As measured, NaInO2 (R-3m) at ambient pressure has a band gap of 3.9 eV (powder).
Task: estimate the PBE result for NaInO2 in R-3m (at 20 GPa).
Answer: computed min. direct gap 2.743 eV

Q: What does revPBE give for Co<sub>3</sub>IrSi<sub>4</sub> in R3, no. 146 (shear strain of +3% between the [0001] and [1-100] directions)?
A: The computed energy band gap is 0.00 eV.

Experimentally, AlHO2 (Pnma) has a volume of 7.37 Å³/atom (diffraction).
Q: What does MACE-MPA-0 (machine-learned potential) give for diaspore (AlHO<sub>2</sub>) in Pnma, no. 62?
A: The volume is 7.6 Å3/atom.

Q: What does rev-vdW-DF2 give for GaInSe<sub>2</sub> in P3m1, no. 156 (+1.5% uniaxial deformation along [11-20])?
A: The mean lateral strain ε<sub>lat</sub> is -0.388 %.

Task: estimate the PBE+D3(BJ) result for WMo<sub>3</sub>S<sub>8</sub> in P-6m2, no. 187.
Answer: density 5.824 g/cm^3, average nearest-neighbor distance ⟨d<sub>NN</sub>⟩ 2.401 Å, lattice parameter a 3.149 Å, length of lattice vector c 24.17 Å and ⟨d<sub>NN</sub>⟩ (W site, 6-fold coordination) 2.407 Å

Q: What does PBE give for Ga<sub>3</sub>InO<sub>6</sub> in R3, no. 146 (+3% isotropic strain within the (0001) plane)?
A: The electron band mass is 0.19 m_0.

Q: What does PBE give for K2Se in Fm-3m (on the lattice of K2Te) (remark: without LO-TO splitting)?
A: The ω<sub>max</sub>(Γ) is 90 cm^-1.

Experimentally, TiO2 (I41/amd) has a smallest direct gap of 3.5 eV (anatase).
Q: What does PBE give for anatase titanium dioxide?
A: The computed min. direct gap is 2.479 eV.

Q: What does PBE give for SnGeTe<sub>2</sub> in R-3m, no. 166?
A: The volume is 29.7 Å3/atom.

Q: What does LDA give for FeMgO<sub>2</sub> in Pmmm, no. 47 ((001) biaxial strain, ε<sub>∥</sub> = +1%, ε<sub>⊥</sub> = 0)?
A: The maximum atom-resolved spin moment is 3.275 Bohr magnetons, the energy relative to the unstrained structure is 2.190 meV per atom and the avg. in-plane stress (+ = tension) is 4.373 GPa.

Task: estimate the PET-OMAD-S (machine-learned potential) result for Si<sub>5</sub>Ge<sub>7</sub>N<sub>16</sub> in P1, no. 1.
Answer: formation enthalpy -0.64 eV/atom

Task: estimate the PBE+U result for FePdLiF<sub>6</sub> in P-31c, no. 163.
Answer: lattice parameter a 5.176 Å and length of lattice vector c 9.389 Å

Q: What does LDA give for TiSi<sub>4</sub>C<sub>5</sub> in R3m, no. 160?
A: The directionally averaged hole effective mass (harmonic mean) is 0.757 m_0, the G<sub>Hill</sub> is 92.10 GPa, the Young's modulus (Voigt–Reuss–Hill average) is 242.1 GPa, the single-crystal elastic constant C11 is 443.6 GPa and the single-crystal elastic constant C12 is 120.8 GPa.

Task: estimate the WC result for TiHfN<sub>2</sub>Cl<sub>2</sub> in Pmm2, no. 25 (remark: doubtful: it includes the strain energy of another functional's geometry).
Answer: formation enthalpy -1.79 eV/atom

Task: estimate the PBE+U result for MnAgBO<sub>3</sub> in C2/c, no. 15.
Answer: maximum atom-resolved spin moment 4.610 Bohr magnetons

Q: What does PBEsol give for SbVSe<sub>2</sub>Te<sub>2</sub> in P2/m, no. 10 (-1% isotropic strain within the (100) plane)?
A: The lattice parameter a is 6.107 Å, the length of lattice vector b is 3.607 Å, the length of lattice vector c is 6.942 Å, the density is 6.362 g/cm^3, the average nearest-neighbor distance ⟨d<sub>NN</sub>⟩ is 2.589 Å and the minimum distance from Se to its nearest neighbors is 2.456 Å.